Computed values

MACE-MPA-0 (machine-learned potential) predicts that Cd5S2SeTe2 (space group R3m) (ε_biax = -2% in the (0001) plane) has an energy difference ΔE with respect to the unstrained lattice of 5.644 meV atom⁻¹ and an average in-plane normal stress (+ tensile, − compressive) of -1.475 GPa.

DFT-PBE predicts that Ni3Li2SbO8 (space group R-3m) ((0001) in-plane biaxial strain of +4.5%, no out-of-plane cell relaxation) has a net magnetization of 0.21 μB/atom.

DFT (LDA) gives K2PdF4 (space group I4/mmm) a density of electronic states g(E) within roughly 0.2 eV on either side of the Fermi level of 0.247 states/eV per atom.

DFT-PBE predicts that Be3SrO4 (space group P-62c) has a static k value of 9.1.

PBEsol+D3 gives a two-dimensional (2D) nanosheet of InBi2SbS6 (remark: doubtful: it includes the strain energy of another functional's geometry) an E_f of -0.41 eV atom⁻¹.

DFT-PBEsol gives Zn3CdMg2S6 (space group P3m1) an E_f of -0.96 eV atom⁻¹.

DFT-PBE gives SiO2 (space group C2/c) a cell volume per atom of 15.5 A^3/atom. In the lab, it shows a volume of 17.22 Å³/atom (diffraction).

EAM (force field) gives hcp Fe ((10-10) in-plane biaxial strain of +2.25%, no out-of-plane cell relaxation) (remark: without LO-TO splitting) an ω_max(Γ) of 235 cm-1.

DFT (LDA) predicts that a two-dimensional (2D) nanosheet of SnO has a VBM depth below vacuum of 5.78 eV.

DFT-PBE predicts that Cd2SeTe (space group R-3m) has a density of electronic states g(E) within roughly 0.2 eV on either side of the Fermi level of 0.322 states/eV per atom and a mean magnitude of the group velocity on the Fermi surface of 4.314 10⁵ m/s.

GLLB-SC gives TaNbO5 (space group Pm) a calculated minimum direct band gap of 4.438 eV.

DFT-r2SCAN gives TaK2SbO6 (space group P4/mmm) a m_e* of 0.26 m_e.

MACE-MPA-0 (machine-learned potential) predicts that Co2Cu (space group P4/mmm) has a lowest ω_opt(Γ) (< 0 if imaginary) of -129.1 cm-1.

PET-OMAD-S (machine-learned potential) predicts that Zn5SSe4 (space group I-4m2) has an E_f of -0.70 eV atom⁻¹.

HSE06@PBE gives SiGeO4 (space group P21/c) (ε_biax = +0.75% in the (001) plane) a calculated bandgap energy of 4.98 eV.

DFT-PBE gives Ba3Zr2S7 (space group I4/mmm) (-2.4% biaxial strain in the (001) plane) a cell volume per atom of 26.1 A^3/atom. In experiments on unstrained Ba3Zr2S7 (I4/mmm), the volume is 26.55 Å³/atom (295 K, diffraction).